DFT results

According to DFT-HSE06, the Nb-Cr-Mn compound Nb₂CrMn in Fm3̄m, #225 (-2% axial strain in the [001] direction) has a volume of 14.1 Å3/atom.
At the r2SCAN+D3(BJ)-ATM level, calcium bismuth oxide (CaBiO₃) in R3, #146 shows a volume of 14.7 Å3/atom.
At the PET-OMAD-S+D3(BJ) (machine-learned potential) level, PbSi₄C₅ in I4̄, #82 shows a volume of 11.3 Å3/atom.
According to optPBE-vdW, SiO₂ in P2₁/c, #14 (-1.6% (001) biaxial strain) has a volume of 13.7 Å3/atom. In experiments on unstrained SiO2 (P3221), the volume is 12.55 Å³/atom (diffraction).
At the PET-OMat-S (machine-learned potential) level, Hf2CrN in R-3m shows a volume of 15.4 Å3/atom.
At the DFT-PBEsol level, potassium tin hydride (KSnH) in Ama2, #40 shows a volume of 26.7 Å3/atom.
At the PET-MAD-S 1.6 (machine-learned potential) level, SrCaMg4Al2Sn2 in Amm2 shows a volume of 26.0 Å3/atom.
According to PET-OMat-S (machine-learned potential), InCdPTe in R3m, #160 has a volume of 31.0 Å3/atom.
According to DFT-PBEsol, sodium lithium zinc sulfide (NaLiZnS₂) in P3m1, #156 has a volume of 17.9 Å3/atom.
According to DFT (LDA), L12 Zn₃Nb has a volume of 13.9 Å3/atom. As measured, it has a volume of 15.22 Å³/atom (diffraction).
At the DFT-PBEsol level, cubic CaF₂ (+1% axial strain in the [110] direction) shows a volume of 13.3 Å3/atom. In the lab, unstrained CaF2 (Fm-3m) shows a volume of 13.59 Å³/atom (298 K, diffraction).
According to DFT (LDA), Zn₂Pt₂IrNiTa₂ in C222, #21 (+1.6% (001) biaxial strain) has a volume of 14.4 Å3/atom.
At the DFT-PBEsol level, the Mn-Fe-Co compound MnFe₂Co₃ in P4/mmm, #123 shows a volume of 11.1 Å3/atom.
At the r2SCAN+SOC level, La2PdCuGe2 in P-6m2 (+0.8% uniaxial strain along [1-100]) shows a volume of 22.7 Å3/atom.
According to HSE06+D3, Al2Te5 in Cmc21 (-1% biaxial strain in the (001) plane) has a volume of 32.6 Å3/atom.
At the DFT-HSE06 level, CoMn7 in Fm-3m (remark: doubtful) shows a volume of 16.6 Å3/atom.